Calculated properties

CuH2AsO4 (space group Pna2_1, no. 33), -0.5% [010] uniaxial strain / PBE / computed min. direct gap: 0.324 eV
hexagonal lithium iodide, (0001) plane strained biaxially by -2.25% / PBEsol / computed min. direct gap: 4.307 eV; vs experiment: LiI (P63mc): optical gap = 6.12 eV (film, exciton spectrum)